Task: estimate the BLYP result for O3SrZr (Pm-3m) (at 5 gigapascals).
Answer: volume 14.4 Å³ per atom
In experiments on O3SrZr (Pnma) at ambient pressure, the volume is 13.79 Å³/atom (diffraction).

Q: What does DFT-PBE give for B1 CSi?
A: The volume is 8.4 Å³ per atom.
When CSi (R3m) is measured, the volume is 10.33 Å³/atom (diffraction).

Q: What does PET-OMAD-S (machine-learned potential) give for NbSi (Cmmm)?
A: The volume is 15.5 Å³ per atom.

Task: estimate the PBE+D3(BJ) result for BiSbTe3 (C2/m).
Answer: volume 31.6 Å³ per atom

Task: estimate the PET-OMAD-S (machine-learned potential) result for Ge3N8Si3 (R3) ((0001) plane strained biaxially by -2.4%).
Answer: volume 10.1 Å³ per atom

Task: estimate the PET-MAD-S 1.6 (machine-learned potential) result for HfN3NbTi (P3m1) ((0001) plane strained biaxially by -0.8%).
Answer: volume 10.6 Å³ per atom

Task: estimate the DFT-r2SCAN result for YLuRu6C4 (P6/mmm) (+2.25% biaxial strain in the (0001) plane).
Answer: volume 12.8 Å³ per atom

Task: estimate the DFT-PBE result for AlGaN2 (Pmn21) (at 6 gigapascals).
Answer: volume 11.1 Å³ per atom

Task: estimate the DFT-PBEsol result for PbSZr (P4/nmm) (at 1 gigapascals).
Answer: volume 21.2 Å³ per atom

Task: estimate the DFT-r2SCAN result for FeB-type TiSi (Pnma) (+1.5% uniaxial strain along [010]).
Answer: volume 14.8 Å³ per atom

Q: What does PET-OMat-S (machine-learned potential) give for ReMoO6 (P4212) (-3% biaxial strain in the (100) plane)?
A: The volume is 13.3 Å³ per atom.

Q: What does r2SCAN+rVV10 give for BeLa2Sb2Se (P-6m2)?
A: The volume is 35.8 Å³ per atom.

Task: estimate the DFT-PBE result for Al5InN6 (P31m) ((0001) plane strained biaxially by -1.5%).
Answer: volume 11.2 Å³ per atom

Q: What does LDA+U give for In2Mn2O7 (Fd-3m) (ferromagnetically ordered)?
A: The volume is 10.3 Å³ per atom.

Q: What does SevenNet-0+D3(BJ) (machine-learned potential) give for Mg3O4Zn (R-3m)?
A: The volume is 9.5 Å³ per atom.

Task: estimate the DFT-PBE result for MnMoZr (Amm2).
Answer: volume 16.5 Å³ per atom

Q: What does PBE+D3(BJ) give for GaIn3S2Se2 (P3m1) ((0001) plane strained biaxially by +3%)?
A: The volume is 27.7 Å³ per atom.

Q: What does PW91+SOC give for CuSb2Si (P4/mmm) (at 2 gigapascals)?
A: The volume is 20.1 Å³ per atom.

Q: What does DFT-PBEsol give for As4Ba8H2O (I4/mmm) (remark: doubtful)?
A: The volume is 29.7 Å³ per atom.

Q: What does DFT-PBE give for GeN4SiSn (Pm) ((001) plane strained biaxially by -1%)?
A: The volume is 13.2 Å³ per atom.

Q: What does DFT-PBEsol give for CCu2Mg2O (R3m)?
A: The volume is 11.8 Å³ per atom.

Task: estimate the DFT-PBEsol result for hexagonal-diamond Ge (at 3 gigapascals).
Answer: volume 21.9 Å³ per atom
As measured, Ge (Fd-3m) at ambient pressure has a volume of 22.64 Å³/atom (298 K, diffraction).

Q: What does DFT-PBE give for NiSi2 (Fm-3m)?
A: The volume is 13.5 Å³ per atom.
As measured, it has a volume of 13.17 Å³/atom (diffraction).

Q: What does DFT-PBEsol give for InN2Y (R-3m)?
A: The volume is 13.4 Å³ per atom.

Q: What does BLYP give for MnSe2Zn (P3m1) ((11-20) plane strained biaxially by -0.8%)?
A: The volume is 25.9 Å³ per atom.

Task: estimate the MEAM (force field) result for Co2FeMnNi4 (Pmm2).
Answer: volume 11.3 Å³ per atom

Q: What does rev-vdW-DF2 give for Ge4SSe2Te (Pm) (uniaxially strained by +4.5% along [001])?
A: The volume is 24.9 Å³ per atom.

Q: What does DFT-r2SCAN give for vacancy-ordered double perovskite Cl6Rb2Sn (Fm-3m)?
A: The volume is 29.2 Å³ per atom.
As measured, it has a volume of 28.94 Å³/atom (diffraction).

Task: estimate the DFT-PBEsol result for Nb2Sc (P63/mmc).
Answer: volume 18.7 Å³ per atom

Task: estimate the RPBE result for RhCoAl2 (P4/mmm) (+0.75% uniaxial strain along [100]).
Answer: volume 12.9 Å³ per atom

Q: What does DFT-PBE give for Cd2S3SeZn2 (P3m1)?
A: The volume is 23.9 Å³ per atom.

Task: estimate the DFT-PBE result for Ge3HfTi2O9 (P4mm).
Answer: volume 13.5 Å³ per atom